Crystal, Space group, System, Theory, Remark, Cell volume per atom [Å³ per atom], observed
Nb3CS2, "P-3m1, no. 164", pressurized to 6 GPa, PBEsol, -, 13.6, -
MnLaPO, "P4/nmm, no. 129", pressurized to 4 GPa, PBEsol, doubtful, 15.7, -
AlB3As4, Pmm2, -, LDA, -, 19.1, -
TiMo2ReS8, P-6m2, -, LDA, -, 17.0, -
Pd2NiB3, Cmcm, +3% uniaxial strain along [010], CHGNet 0.3.0 (machine-learned potential), -, 9.9, -
ordered W0.75Mo0.25O3, "Pmm2, no. 25", -4.5% equibiaxial strain in (001), PBEsol, -, 13.6, -
CaCuO2, Cmcm, -, LDA, -, 11.9, -
SnNiAu2, "F-43m, no. 216", -, LDA, -, 16.1, -
ordered InTe0.5S0.5, "Ima2, no. 46", -, r²SCAN, -, 29.8, -
GeWO5, "I4mm, no. 107", pressurized to 2 GPa, MACE-MPA-0 (machine-learned potential), -, 16.4, -
magnesium methanide (Mg2C), "Fm-3m, no. 225", -, PET-MAD-S 1.6 (machine-learned potential), -, 13.4, -
NiCo2Si6, "I4/mmm, no. 139", +1% [100] uniaxial strain, LDA, -, 12.3, -
RuTiO4, "Cmmm, no. 65", -, PET-OMat-S (machine-learned potential), -, 10.8, -
Hg2Ge, "Fm-3m, no. 225", -, PBE, -, 25.7, -
zinc blende gallium monoarsenide, "F-43m, no. 216", -, PBEsol, -, 23.0, volume 22.59 Å³/atom (diffraction)
Mg3CTe, "Pm-3m, no. 221", -, PBEsol, -, 17.7, -
Hg2PCl, "R3m, no. 160", -, PBE, -, 30.2, -
fluorite titanium(IV) oxide, "Fm-3m, no. 225", -, PBE, -, 9.4, "TiO2 (P42/mnm): volume 10.39 Å³/atom (300 K, diffraction)"
rock salt zirconium(IV) carbide, "Fm-3m, no. 225", -, AM05, -, 12.7, "volume 12.98 Å³/atom (298 K, diffraction)"
HgBr, I4/mmm, -0.8% uniaxial strain along [100], r2SCAN+D3(BJ), -, 30.4, unstrained HgBr (I4/mmm): volume 30.00 Å³/atom (diffraction)
ordered In0.5Ga0.5Te, "I222, no. 23", -, PET-MAD-S 1.6 (machine-learned potential), -, 31.0, -
B1 rubidium chloride, -, -, r²SCAN, -, 36.1, volume 35.63 Å³/atom (diffraction)
ScBe5, "P6/mmm, no. 191", -, vdW-DF-cx, -, 10.4, -
SnSc2PdO6, "P-6m2, no. 187", -, PBEsol, -, 12.4, -
Ta6CN2, P-31m, P-31m order with 67% unlike pairs, PET-OMat-S (machine-learned potential), -, 13.6, -
AlFe2Mo, "I4/mmm, no. 139", +1.5% equibiaxial strain in (001), MACE-MPA-0 (machine-learned potential), -, 12.7, -
YGa5Al2O12, R3, -, MACE-MPA-0 (machine-learned potential), -, 10.2, -
rock salt scandium monosulphide, "Fm-3m, no. 225", +1% equibiaxial strain in (001), MACE-MPA-0 (machine-learned potential), -, 17.9, unstrained ScS (Fm-3m): volume 17.23 Å³/atom (diffraction)
TiSc2SiO7, "Cm, no. 8", -3.6% equibiaxial strain in (001), PBE, -, 12.2, -
ordered Ta0.75Nb0.25Co2, "R3m, no. 160", opposite spins on successive (11-20) layers, PBE, -, 12.6, -
spinel CdSc2Se4, -, -, PBEsol, -, 25.0, -
PtNa2, "P63/mmc, no. 194", -, LAK, -, 21.7, -